| Crystal | Symmetry | System | Theory | Remark | Result | measured |
|---|---|---|---|---|---|---|
| In2GaAlSb4 | Pmm2 | - | DFT (LDA) | - | volume per atom 30.9 Å³/atom | - |
| L12 AgPt3 | Pm-3m | - | EAM (force field) | - | volume per atom 15.1 Å³/atom | volume = 14.83 Å³/atom (diffraction) |
| Y2Ni2Ge | - | (100) film, about 8 Å thick (on the ordered crystal's own axes), with Co for the outermost Ni | DFT (LDA) | doubtful | density of states N(E) averaged over approximately EF ± 0.2 eV 0.948 states/eV per atom | - |
| InPb4Te5 | I4/mmm | - | PET-MAD-S 1.6 (machine-learned potential) | - | volume per atom 34.4 Å³/atom | - |
| Si(1 1 0) slab | - | slab thickness 3.8 Å, H-passivated | SCAN | - | ionization potential (IP) 5.31 eV | - |
| TlAlF4 | I4/mcm | point defect Vac_Tl^{0}, supercell size: 24 atoms, reference: pure elements | DFT-PBE | - | E_form 3.37 eV | - |
| AlCu | R-3m | (11-20) surface, 7.0 Å film | DFT (LDA) | - | density of states N(E) averaged over approximately EF ± 0.2 eV 0.334 states/eV per atom | - |
| CuPt-ordered InAlP2(11-20) slab | - | slab thickness = 6.1 Å | DFT-HSE06 | - | ionization potential (IP) 5.89 eV | - |
| SnSi4C5 | P3m1 | Bi substituting for Sn, 1 in 4 | DFT (LDA) | doubtful | energy of substitution 3.49 eV | - |
| Ru3Rh | P-6m2 | point defect Vac_Rh^{0}, periodic cell with 36 atoms | DFT-r2SCAN | - | mean outward NN displacement Δr around the defect -0.026 Å; maximum host-atom displacement 0.035 Å | - |
| WMoSe4 | P-6m2 | point defect Cl_Se (next to 3 Mo), 6.25% Cl substitution | PBE+D3(BJ) | - | lattice parameter a 3.265 Å; cell parameter along the c axis 12.72 Å; average distance from the dopant site to its 3 nearest neighbors 2.499 Å; volumetric strain based on volume per atom -0.838 % | - |
| CuAu-ordered AlGaAs2 | P-4m2 | - | DFT-PBE | - | Hill shear modulus 40.18 GPa; modulus of elasticity (Hill average) 99.78 GPa; energy of mixing ΔE_mix (reference states: AlAs and GaAs, both in space group F-43m) 3.466 meV atom⁻¹; Poisson's ratio (Voigt–Reuss–Hill average) 0.241; vL (polycrystal) 5.219 km/s; vt (polycrystal) 3.047 km/s | - |